crystal	space group	system	method	remark	mean atomic volume [A^3/atom]	experiment
ScBiSb₂Se₂Te₄	Pm	-	HSE06+D3(BJ)	-	29	-
InGa₅AlSb₇	R3m	-	r2SCAN+SOC	-	30	-
ordered In₀.₅Al₀.₅As₀.₅Sb₀.₅	Pmm2	at 1 GPa	AM05	-	28	-
Fe₆Al₃VSi₂	Cmmm	+1.6% uniaxial strain parallel to [001]	HISS	-	11	-
tetragonal PbTiO3	P4mm	-0.75% uniaxial strain along [110]	SevenNet-l3i5+D3(BJ) (machine-learned potential)	-	13	unstrained PbTiO3 (P4mm): volume = 12.62 Å³/atom (298 K, diffraction)
KAlSeTe	I2₁2₁2₁	+3.6% uniaxial strain parallel to [010]	PBEsol+D3(BJ)	-	30	-
Y4Ir3Pd	P4/mmm	-	DFT (r2SCAN)	-	20	-
MgPbSn₂Te₄	P2/m	biaxially strained by +3% in the (001) plane	DFT (PBEsol)	-	31	-
C3Si7	I-4m2	-	DFT (r2SCAN)	-	15	-
thallous iodate	R3m	-	DFT (r2SCAN)	-	19	-
TiNi₂P₂	I4/mmm	-	DFT (LDA)	-	12	-
NaAg₂ScCl₆	R3̄	-1% uniaxial strain parallel to [11̄00]	DFT (PBEsol)	-	23	-
SrLaAg2Ga2	P-3m1	-1.2% uniaxial strain along [11-20]	PET-OMAD-S (machine-learned potential)	doubtful: it relaxed to a cell whose proportions differ from the given one's by over 8%	24	-
BaCaCuIn	R3m	-	DFT (r2SCAN)	-	36	-
AlB₂N₃	Cmc2₁	biaxially strained by +3% in the (001) plane	DFT (PBEsol)	-	8	-
IrSnTe₄	P1̄	-	DFT (LDA)	-	27	-
PbSc₂HfO₆	R3	-	r2SCAN+rVV10	-	13	-
K₂SnH₆	Fm3̄m	-	MACE-MPA-0 (machine-learned potential)	-	16	-
Mo₂RuIr₅Al₄	I4/mmm	+0.8% uniaxial strain parallel to [100]	PET-MAD-S 1.6 (machine-learned potential)	-	14	-
NaCaCdInBr6	R3	-	MACE-MPA-0 (machine-learned potential)	-	33	-
Mg₅ZnO₆	P6̄m2	at 2 GPa	DFT (LDA)	-	11	-
LaAuAs	P3m1	-	DFT (LDA)	-	23	-
W2Mo2S7Se	P3m1	+0.75% biaxial strain in the (0001) plane	rVV10	-	19	-
ordered Hf₀.₅Ti₀.₅Ge₀.₅Si₁.₅	C2	-	DFT (PBEsol)	-	15	-